Simulation summary

According to r²SCAN+rVV10, Ge1 O12 Si2 Sn1 Sr4 [P1] has a volume of 14.8 Å³/atom. According to r²SCAN+D3(BJ), O2 Se1 [Pmc2_1] has a volume of 14.2 Å³/atom. Measurements on O2 Se1 (P42/mbc) find a volume of 14.58 Å³/atom (139 K, diffraction). According to PBEsol+D4+SOC, F2 Ra2 Se1 [I4/mmm] has a volume of 25.0 Å³/atom. According to PET-OMat-S (machine-learned potential), CrPdFe3Ni [R3m] has a volume of 12.5 Å³/atom. According to r²SCAN+rVV10, ThCr2Si2-type SrCo2Si2 [I4/mmm] has a volume of 16.3 Å³/atom. At the OFR2 level, Al2 Cu1 Ru1 [R3m] shows a volume of 13.7 Å³/atom. According to r²SCAN+D4, Hg1 Te5 Zn4 [R3m] (-1.5% [1-100] uniaxial strain) has a volume of 29.3 Å³/atom. At the r2SCAN meta-GGA level, Mg5 Te6 Zn1 [P-31m] (+1% [0001] uniaxial strain) shows a volume of 26.1 Å³/atom.